| Crystal | Space group | Case | experimental value | Theory | Result |
|---|---|---|---|---|---|
| manganese hafnium hydride MnHfH6 | R-3m | - | - | PBEsol | electronic DOS in a window of about ±0.2 eV centered on the Fermi energy 0.285 states/eV per atom; spin polarization around the Fermi energy -94.33 %; G_VRH 25.41 GPa; Young's modulus E in the Hill approximation 71.51 GPa; largest atomic spin magnetic moment 0.893 μB; polycrystalline Poisson's ratio ν (Hill average) 0.407 |
| intermetallic IrAuIn2 | Fm-3m | - | - | BEEF-vdW | E_f 0.0 eV/atom |
| intermetallic La2Rh2Ag | P2/m | +2.4% biaxial strain in the (001) plane | - | HSE06 | electronic DOS in a window of about ±0.2 eV centered on the Fermi energy 0.473 states/eV per atom |
| CsVTe2 | C2/c | - | - | PBEsol+SOC | theoretical band-gap energy 0.0 eV |
| barium scandium oxide Ba3Sc4O9 | R-3m | - | - | SevenNet-l3i5 (machine-learned potential) | mean atomic volume 15 Å³ per atom |
| silver thallium selenide AgTlSe2 | R-3m | - | - | HSE06 | electronic DOS in a window of about ±0.2 eV centered on the Fermi energy 0.425 states/eV per atom; average v_F 5.055 10⁵ m/s |
| SnSi2Ge3 | I-4m2 | - | - | GFN1-xTB (tight binding) | lowest optical-branch frequency at the BZ center (negative for an imaginary mode) 45.95 cm^-1 |
| cubic antiperovskite Mg3NSb | - | at 6 GPa | Mg3NSb (Pm-3m): smallest direct gap 1.3 eV (film, 295 K, optical absorption onset) | optB88-vdW | theoretical smallest direct gap 1.087 eV |